DFT results

HfSnO4 (P-4m2) was studied in MACE-MPA-0 (machine-learned potential) (remark: without LO-TO splitting), where its highest zone-center phonon frequency equals 669 cm⁻¹.
Mn2CO (R-3m) was studied in PET-OMat-S (machine-learned potential) (remark: without LO-TO splitting), where its highest zone-center phonon frequency equals 409 cm⁻¹.
ordered Cs0.5K0.5 (Pm-3m) (-3% (001) biaxial strain, out-of-plane dimension fixed) was studied in DFT (r2SCAN) (remark: without LO-TO splitting), where its highest zone-center phonon frequency equals 58 cm⁻¹.
Within DFT (PBEsol), chalcopyrite CuInSe2 (remark: without LO-TO splitting) is found to have a highest zone-center phonon frequency of 211 cm⁻¹. Experimentally, it has a highest zone-centre phonon of 212 cm⁻¹ (unpolarised far-infrared reflectivity).
Ga3Al2As4Bi (R3m) was studied in PET-OMat-S (machine-learned potential) (remark: without LO-TO splitting), where its highest zone-center phonon frequency equals 340 cm⁻¹.
PtAg3 (Pm-3m) was studied in DFT (PBEsol) (remark: without LO-TO splitting), where its highest zone-center phonon frequency equals 188 cm⁻¹.
MgZnHf2O6 (Pmc21) was studied in SevenNet-l3i5+D3(BJ) (machine-learned potential) (remark: without LO-TO splitting), where its highest zone-center phonon frequency equals 750 cm⁻¹.
Ge2SiC (P-6m2) (at 1 GPa) was studied in GFN1-xTB (tight binding) (remark: without LO-TO splitting), where its highest zone-center phonon frequency equals 556 cm⁻¹.